Task: estimate the DFT-PBEsol result for a sheet of TiSnSe4.
Answer: lattice constant a 3.581 Å, lattice constant b 6.529 Å, mean distance to the nearest neighbour 2.583 Å and height between the outermost atoms 3.151 Å

Task: estimate the DFT-PBEsol result for ordered Ta0.5Nb0.5Si in R-3m, no. 166 (at 20 GPa).
Answer: volume 15.0 Å³ per atom

Task: estimate the DFT-PBEsol result for a sheet of Pt3TeS2Se3.
Answer: electron affinity 4.31 eV

Q: What does DFT-PBE give for LaRu2Ge2 in I4/mmm, no. 139 (+2% biaxial strain in the (110) plane)?
A: The density of states within about 0.2 eV of the Fermi level is 0.483 states/eV per atom, the energy relative to the unstrained cell is 10.29 meV/atom and the mean in-plane stress, positive in tension is 4.061 GPa.

Q: What does DFT-PBEsol give for CoSbO4 in I-4m2, no. 119 (-0.8% biaxial strain in the (100) plane)?
A: The volume is 11.8 Å³ per atom.

Q: What does DFT-HSE06 give for a sheet of Mg2Cd2I5Cl3 (+2% biaxial strain in its plane)?
A: The ionization energy is 6.89 eV.

Task: estimate the DFT (LDA) result for Y3Si6N11 in P4bm.
Answer: calculated band gap 2.95 eV

Q: What does EAM (force field) give for FePtPdNi in R3m, no. 160?
A: The bulk modulus is 177 GPa.

Task: estimate the DFT-PBEsol result for HgTe in P63/mmc (remark: doubtful: it relaxed to a cell whose proportions differ from the given one's by over 8%).
Answer: volume 33.6 Å³ per atom
Experimentally, HgTe (F-43m) has a volume of 34.01 Å³/atom (diffraction).

Task: estimate the PET-OMAD-S (machine-learned potential) result for Ba2ZrTiO6 in P4/mmm, no. 123 (-2% uniaxial strain along [110]).
Answer: energy relative to the unstrained cell 4.723 meV/atom and uniaxial stress, positive in tension -5.740 GPa

Q: What does RPBE give for a sheet of SnO?
A: The ionization energy is 5.19 eV.

Task: estimate the PBE+D3(BJ) result for ZrSn4S8Se2 in P3m1, no. 156.
Answer: hole mass (harmonic mean over directions) 0.578 m_e

Task: estimate the PET-OMAD-S (machine-learned potential) result for SiGe2N4 in P21/m.
Answer: formation energy -0.54 eV per atom

Q: What does r²SCAN+D3(BJ) give for InAg3O2 in Cmme, no. 67 (at 2 GPa)?
A: The density of states within about 0.4 eV of the Fermi level is 0.132 states/eV per atom.

Q: What does DFT (LDA) give for GePt3S4 in Pmmm?
A: The volume is 18.8 Å³ per atom.

Task: estimate the PBE+U result for Li2CoMnO4 in P2/c, no. 13.
Answer: largest spin moment on one atom 3.110 μB

Task: estimate the DFT-PBE result for NbW2Mo3 in Cmm2, no. 35 (-3% biaxial strain in the (010) plane).
Answer: density of states within about 0.2 eV of the Fermi level 0.511 states/eV per atom, energy relative to the unstrained cell 46.31 meV/atom and mean in-plane stress, positive in tension -15.48 GPa

Q: What does DFT-PBEsol give for ordered Hf0.75Ti0.25O2 in Immm, no. 71?
A: The lattice constant a is 6.276 Å, the lattice constant b is 6.727 Å, the lattice constant c is 6.730 Å, the density is 8.314 g/cm³ and the mean distance to the nearest neighbour is 2.008 Å.

Task: estimate the vdW-DF2 result for MgZnSi2N4 in Pc (+2.4% uniaxial strain along [010], other dimensions held).
Answer: hole mass (harmonic mean over directions) 1.206 m_e

Q: What does rev-vdW-DF2 give for Mo4S2SeTe5 in P3m1, no. 156?
A: The bulk modulus is 45 GPa.

Q: What does DFT (LDA) give for Bi2SSeTe in R3m, no. 160?
A: The hole mass (harmonic mean over directions) is 0.179 m_e.

Q: What does MACE-MPA-0 (machine-learned potential) give for HgZrN2 in R-3m, no. 166?
A: The elastic constant C11 is 252.8 GPa, the elastic constant C12 is 146.9 GPa, the elastic constant C13 is 105.4 GPa, the elastic constant C33 is 187.4 GPa and the elastic constant C44 is -76.08 GPa.

Q: What does LDA+U give for TiSiSe4 in P2 (remark: doubtful: it relaxed to a cell whose proportions differ from the given one's by over 8%)?
A: The calculated smallest direct gap is 0.609 eV.

Q: What does PBE+U give for Li2Gd2SiGe in Pmmn?
A: The volume is 20.5 Å³ per atom.